DFT results

DFT (r2SCAN) run on L12 Fe₃Ni (#221) finished: formation enthalpy = 0.0 eV per atom
DFT (r2SCAN) run on LiVO3 (C2/c), no spin finished: theoretical minimum direct band gap = 2.91 eV; vs measured: LiVO3 (C2/c): band gap = 3.1 eV (powder, 295 K, diffuse reflectance)
r2SCAN+rVV10 run on RbCrRe2As3 (P21/m) finished: total magnetic moment per atom = 0.0 Bohr magnetons per atom
hybrid DFT (HSE06) run on Sr₂Lu₂O₅ (#63) finished: total magnetic moment per atom = 0.0 Bohr magnetons per atom
a Pourbaix diagram (r2SCAN, with tabulated energies of ions and oxides) run on Ba2SrZr2O7 (Cc), pH: 7 finished: thermodynamic driving force for aqueous decomposition at pH 7 and a potential of 1.23 V = 0.38 eV per atom, dissolved plus gaseous atom fraction on an O- and H-free basis (pH = 7, E = 1.23 V) = 60 %, PBR based on oxygen-containing solid products (pH 7, 1.23 V) = 0.4
DFT (r2SCAN) run on ScIrSi (#62) finished: ρ = 9.23 g/cm^3, E_hull (compound itself excluded from the hull) = -116 meV atom⁻¹, cohesive energy (E_coh) = 6.51 eV per atom, total DOS at the Fermi energy = 0.26 per eV per atom
DFT (r2SCAN) run on Ta₂Fe₅Al (#141) finished: cohesive energy (E_coh) = 5.43 eV per atom
DFT (r2SCAN) run on MgTaO₃(OH) (#6) finished: ρ = 6.43 g/cm^3, cohesive energy (E_coh) = 5.99 eV per atom
r2SCAN+rVV10 run on Ni₃UO₆ (#148) finished: ρ = 7.50 g/cm^3, cohesive energy (E_coh) = 5.77 eV per atom
r2SCAN+U run on ferric fluoride (#74) finished: largest atom-resolved magnetic moment = 4.08 μB, μ_0M_s = 0.00 T, energy change from FM to the most stable non-FM ordering = -150 meV per magnetic atom; vs measured: FeF3 (Fd-3m): ordered moment = 3.32 μB (for Fe, by neutron scattering); FeF3 (R-3c): saturation magnetisation = 0.004 T (300 K, weak net moment of antiferromagnet)
hybrid DFT (HSE06) run on NaLiSnS₃ (#9) finished: theoretical band gap Eg = 3.1 eV
DFT (r2SCAN) run on Rb₂Mn₆CuP₅ (#107) finished: largest atom-resolved magnetic moment = 3.81 μB, μ_0M_s = 0.00 T, unsigned degree of spin polarisation at EF = 0.0 %, energy change from FM to the most stable non-FM ordering = -390 meV per magnetic atom
r2SCAN+rVV10 run on Rb₂Pt₃O₈ (#166) finished: total magnetic moment per atom = 0.0 Bohr magnetons per atom
r2SCAN+U run on KPdCrF₆ (#131) finished: total magnetic moment per atom = 0.6 Bohr magnetons per atom
r2SCAN+U run on manganese(II) selenate (#82) finished: largest atom-resolved magnetic moment = 4.10 μB, μ_0M_s = 0.00 T, energy change from FM to the most stable non-FM ordering = -2.6 meV per magnetic atom; vs measured: MnSeO4 (β, ZnSO4 type, Pnma): ordered moment = 4.95 μB (for Mn, 5 K, neutron diffraction)
hybrid DFT (HSE06) run on AgAl₂Cl₇ (#9) finished: theoretical minimum direct band gap = 5.18 eV
r2SCAN+rVV10 run on K₄CrSe₂Cl₃ (#166) (remark: the magnetic order is undecided) finished: largest atom-resolved magnetic moment = 3.12 μB, μ_0M_s = 0.13 T, energy change from FM to the most stable non-FM ordering = 0.0 meV per magnetic atom
DFT (r2SCAN) run on La₂CoSn₄ (#2), no spin finished: ρ = 7.37 g/cm^3, cohesive energy (E_coh) = 4.26 eV per atom, total DOS at the Fermi energy = 0.603 per eV per atom
DFT (r2SCAN) run on Li3Cu2Ag4Ga3 (I4/mmm) finished: volume = 15 Å³/atom
r2SCAN+U+rVV10 run on Hg₂MnBr₆ (#162) finished: ρ = 6.04 g/cm^3, E_hull (compound itself excluded from the hull) = 19 meV atom⁻¹
r2SCAN+U run on Na₅Al₃Cr₂O₁₀ (#2) finished: volume = 10 Å³/atom
DFT (r2SCAN) run on Lu₆Ni₂Sn (#71) finished: ρ = 10.17 g/cm^3, cohesive energy (E_coh) = 4.71 eV per atom, total DOS at the Fermi energy = 0.64 per eV per atom
DFT (r2SCAN) run on KSrRh₄As₄ (#123) finished: total magnetic moment per atom = 0.0 Bohr magnetons per atom
r2SCAN+U run on Mn₇O₈(AsO₄) (#216) finished: total magnetic moment per atom = 1.5 Bohr magnetons per atom